Computed values

rev-vdW-DF2 predicts that WAl4 (Cm) has a magnetization M of 0.00 μB per atom.

MS2 predicts that CdCl2-type cobaltous chloride (No. 166) has a magnetization M of 1.00 μB per atom.

DFT (PBE) gives titanium(II) bromide (No. 164) (remark: in its own antiferromagnetic order) a magnetization M of 0.00 μB per atom.

r2SCAN0 gives CsGdHgSe3 (Cmcm) (remark: in its own antiferromagnetic order) a magnetization M of 0.00 μB per atom.

HSE06 hybrid DFT gives iridium a magnetization M of 0.00 μB per atom.

MS2 gives Heusler Rh2MnGe a magnetization M of 1.25 μB per atom. Experimentally, Rh2MnGe (Fm-3m) has a saturation moment per atom of 1.155 μB (saturation magnetisation).

rev-vdW-DF2 predicts that YGa (Cmcm) has a magnetization M of 0.00 μB per atom.

DFT (PBE) gives wolframite-type ferrous tungstate (remark: in its own antiferromagnetic order) a magnetization M of 0.00 μB per atom.

r2SCAN meta-GGA predicts that caesium-I has a magnetization M of 0.00 μB per atom.

r2SCAN0 predicts that europium diselenide (No. 140) (remark: in its own antiferromagnetic order) has a magnetization M of 0.00 μB per atom. In experiments on it, the saturation moment per atom is 2.333 μB (tetragonal, single crystal, in a saturating field, 2 K, isothermal magnetisation).

DFT (PBE) predicts that Cu2O(SO4) (C2/m) (remark: in its own antiferromagnetic order) has a magnetization M of 0.00 μB per atom. Experiment gives CuS0.5O2.5 (alloy, C2/m) a saturation moment per atom of 0.0575 μB (along b, 1.5 K, neutron diffraction).

HSE06+D3 predicts that La3Se4 (No. 220) has a magnetization M of 0.00 μB per atom.

rev-vdW-DF2 predicts that rock-salt cerium(III) nitride has a magnetization M of 0.17 μB per atom.

LAK predicts that C40 vanadium disilicide (No. 181) has a magnetization M of 0.09 μB per atom.

optB86b-vdW predicts that orthorhombic iron ditelluride has a magnetization M of 0.00 μB per atom.

r2SCANh gives cubic perovskite barium iridium trioxide a magnetization M of 0.20 μB per atom. Experiment gives BaIrO3 (9-layer polytype, C2/m) a saturation moment per atom of 0.006 μB (5 K, magnetisation).